Simulation summary

According to PBE, substitutional arsenic on the silicon site in cubic PtPdSi (platinum palladium silicide) in F$\bar{4}$3m, #216 (1 in 8) has a lattice constant a of 5.761 Å, a mean distance from the doped site to its 8 nearest neighbours of 2.546 Å and a change in volume per atom of 1.393 %.

At the SCAN level, the (001) surface of rock-salt PbSe in Fm-3m (18.3 Å film) shows a calculated smallest direct gap of 0.944 eV. As measured, bulk PbSe (rocksalt, Fm-3m) has a smallest direct gap of 0.29 eV (300 K, direct).

At the HSE06@PBE level, the (001) alpha-cesium perrhenate surface (14.7 Å film) shows a calculated smallest direct gap of 5.889 eV.

At the HSE06@PBE level, a freestanding sheet of InGa$_5$S$_6$ (indium gallium sulfide) shows a calculated band gap of 3.06 eV.

According to PBEsol, the (0001) face of low quartz (silica) (16.4 Å film) has a calculated smallest direct gap of 3.886 eV. When bulk SiO2 (P42/mnm) is measured, the optical gap is 8.75 eV (single crystal, 290 K, optical absorption threshold).

According to PET-OMAD-S (machine-learned potential), substitutional germanium on the gallium site in trigonal ordered Ga$_{0.5}$Al$_{0.5}$N in P3m1, #156 (1 in 9) has a substitution energy of 0.80 eV.

According to PBE, triclinic AuGaGeTe$_3$Se in P1, #1 has a formation energy of -0.20 eV/atom.

According to r²SCAN, the (001) monoclinic ordered Hf$_{0.5}$Ti$_{0.5}$O$_2$ surface in C2/m, #12 (12.9 Å film) has an electron affinity of 3.39 eV.

According to PBE, orthorhombic Na4SeSO8 in F222 has a formation energy of -1.59 eV/atom.

According to PBE, a neutral tantalum vacancy in rhombohedral ZrTaC$_2$ (zirconium tantalum carbide) in R$\bar{3}$m, #166 (28-atom cell, from the pure elements) (remark: doubtful: it includes the strain energy of another functional's geometry) has a formation energy of 6.48 eV.

At the PBE level, the (11$\bar{2}$0) rhombohedral ordered Ta$_{0.5}$Nb$_{0.5}$C surface in R$\bar{3}$m, #166 (6.3 Å film) shows a density of states within about 0.2 eV of the Fermi level of 0.403 states/eV per atom.

At the PET-OMat-S (machine-learned potential) level, MoReS2Te2 in Imm2 shows a formation energy of -0.54 eV/atom.

At the PBEsol level, a neutral palladium vacancy (14-fold site) in trigonal Pd$_3$AuSn$_2$ intermetallic in P$\bar{3}$m1, #164 (36-atom cell) shows a density of states within about 0.4 eV of the Fermi level of 0.372 states/eV per atom.

At the LDA level, tetragonal PbSn$_4$Se$_5$ (lead tin selenide) in I4/mmm, #139 (remark: doubtful: it includes the strain energy of another functional's geometry) shows a formation energy of -0.38 eV/atom.

According to PBEsol, substitutional bismuth on the lead site in rock-salt lead telluride (1 in 16) (remark: doubtful: it includes the strain energy of another functional's geometry) has a substitution energy of 0.64 eV.

At the LDA level, a neutral copper vacancy in hexagonal NaCuAs (sodium copper arsenide) in P6$_3$/mmc, #194 (24-atom cell, from the pure elements) (remark: doubtful) shows a formation energy of 1.06 eV.